Computed values

* ordered Ge0.5Si0.5O2 (001) (space group No. 14), 9.4 Å slab: PBE+D3(BJ) calculated smallest valence-to-conduction band gap at the same k-point 2.486 eV
* HfGeO4 (space group No. 119): HSE06@PBE calculated smallest valence-to-conduction band gap at the same k-point 4.755 eV
* ordered GaSe0.5S0.5 (space group No. 160), 2D form, 3L: PBE+D3(BJ) calculated smallest valence-to-conduction band gap at the same k-point 1.395 eV
* greenockite (CdS), (10-10) face, 14.3 Å slab: HSE06@PBE calculated smallest valence-to-conduction band gap at the same k-point 2.288 eV [experimental value: bulk CdS (P63mc): band gap 2.5 eV]
* Al2GaPAs2 (space group No. 156): PBE calculated smallest valence-to-conduction band gap at the same k-point 1.244 eV
* ZnCd2MgTe4 (010) (space group No. 8), 6.9 Å slab: PW91 calculated smallest valence-to-conduction band gap at the same k-point 1.742 eV
* SbPO4 (space group No. 11), 2D form, 1-layer slab: r2SCAN+rVV10 calculated smallest valence-to-conduction band gap at the same k-point 5.123 eV
* chalcopyrite MgGeP2 (110), 8.2 Å slab: HSE06@PBE calculated smallest valence-to-conduction band gap at the same k-point 1.770 eV [experimental value: bulk MgGeP2 (sphalerite, F-43m): band gap 2.0 eV]
* rock-salt SrO (001) (space group No. 225), 13.0 Å slab: PBE+SOC (remark: doubtful: the pseudopotential, basis or grid may have caused an error) calculated smallest valence-to-conduction band gap at the same k-point 2.654 eV [experimental value: bulk SrO (NaCl structure, Fm-3m): smallest direct gap 5.79 eV (2 K, at X)]
* Cd3MgS2Se2 (010) (space group No. 8), 10.5 Å slab: PBEsol calculated smallest valence-to-conduction band gap at the same k-point 1.715 eV
* 2H-SiC (10-10) (space group No. 186), slab thickness 16.1 Å, H-passivated: PBE+D3(BJ) calculated smallest valence-to-conduction band gap at the same k-point 2.884 eV [experimental value: bulk SiC (3C, F-43m): smallest direct gap 5.8 eV (X5v-X1c critical point transition, assigned with band calculation, reflectivity)]
* paratellurite (TeO2), (001) face, 9.3 Å slab: HSE06 calculated smallest valence-to-conduction band gap at the same k-point 3.876 eV [experimental value: bulk TeO2 (alpha-TeO2 (paratellurite), P41212): smallest direct gap 3.79 eV (powder, diffuse reflectance spectroscopy)]
* MoWS2Se2 (space group No. 8), 2D form, 2L: HSE06@PBE calculated smallest valence-to-conduction band gap at the same k-point 2.008 eV [experimental value: MoWS2Se2 (alloy, P63/mmc): optical gap 1.74 eV (nanostructure, UV-Vis absorbance)]
* orthorhombic BaCl2 (001) (space group No. 62), 9.4 Å slab: PBEsol calculated smallest valence-to-conduction band gap at the same k-point 5.290 eV
* high-temperature clinoenstatite (MgSiO3) (space group C2/c), (001) surface, 9.8 Å film: PBE+D3 calculated smallest valence-to-conduction band gap at the same k-point 3.202 eV [experimental value: bulk MgSiO3 (enstatite, Pbca): band gap 8.8 eV (300 K, normal-incidence specular reflectance)]
* orthorhombic ZnSiN2 (space group Pna21), (100) surface, 10.5 Å film: HSE06@PBE calculated smallest valence-to-conduction band gap at the same k-point 3.472 eV
* AlN, (0001) surface slab, around 15 angstroms thick, outermost aluminum swapped out for indium: HSE06@PBE calculated smallest valence-to-conduction band gap at the same k-point 1.242 eV
* SnHf2S6 (space group No. 12), 2D form, 2L: PBEsol calculated smallest valence-to-conduction band gap at the same k-point 1.475 eV
* Cs2SiF6 (110) (space group No. 225), 9.4 Å slab: MS2 calculated smallest valence-to-conduction band gap at the same k-point 7.016 eV
* NaBiTe2 (space group R-3m): r2SCAN calculated smallest valence-to-conduction band gap at the same k-point 1.660 eV
* WMoO6 (space group Pm), sheet, 1 layer: rev-vdW-DF2 calculated smallest valence-to-conduction band gap at the same k-point 2.171 eV
* ZnBeSTe (11-20) (space group No. 160), 3.9 Å slab: HSE06@PBE calculated smallest valence-to-conduction band gap at the same k-point 4.182 eV
* Si (111), slab thickness 12.6 Å, H-passivated: HSE06 calculated smallest valence-to-conduction band gap at the same k-point 2.442 eV [experimental value: bulk Si (diamond, Fd-3m): smallest direct gap 3.4 eV (approximate)]
* ordered Cd0.5Zn0.5Te (11-20) (space group No. 156), 9.0 Å slab: HSE06@PBE calculated smallest valence-to-conduction band gap at the same k-point 2.400 eV